At the DFT (PBEsol) level, HfYB4 in Pmmm shows a V/N of 11 A^3/atom.

At the HSE06 hybrid DFT level, Ti6Al2InN3 in C2/m shows a V/N of 13 A^3/atom.

At the PET-MAD-S 1.6 (machine-learned potential) level, stannite CuZn2InS4 in I-42m (uniaxially strained by +0.8% along [110]) shows a V/N of 20 A^3/atom.

According to HSE06 hybrid DFT, TiTa2C2 in Immm has a V/N of 13 A^3/atom.

At the HSE03+SOC level, Cs2KRbTe2 in P-4m2 shows a V/N of 55 A^3/atom.

At the HSE06 hybrid DFT level, Sc4HfTiIr6 in C2/m shows a V/N of 16 A^3/atom.

At the r2SCAN+D3(BJ)-ATM level, MgZrAu2Si2 in P-6m2 shows a V/N of 17 A^3/atom.

According to HISS, NbVBr6 in I4/mmm has a V/N of 35 A^3/atom.

According to PET-MAD-S 1.6 (machine-learned potential), Ga3AlSbAs3 in Amm2 has a V/N of 24 A^3/atom.

As measured, unstrained Fe3Pt (Pm-3m) has a volume of 14.49 Å³/atom (diffraction). According to HSE06 hybrid DFT, L12 Fe3Pt in Pm-3m (+1.2% biaxial strain in the (110) plane) has a V/N of 13 A^3/atom.

At the mBEEF level, ZnIn2TiO6 in R3 shows a V/N of 12 A^3/atom.

At the r2SCAN+rVV10 level, In2Ga2Se3Te in Cm ((100) in-plane biaxial strain of -1%) shows a V/N of 28 A^3/atom.

At the DFT-LDA level, CSi3 in P-6m2 shows a V/N of 14 A^3/atom.

At the DFT (PBEsol) level, CoAg5 in P4/mmm shows a V/N of 16 A^3/atom.

According to OFR2, LaIr2Ga2 in I4/mmm has a V/N of 18 A^3/atom.

At the MEAM (force field) level, Cu3Au-type PtNi3 shows a V/N of 12 A^3/atom.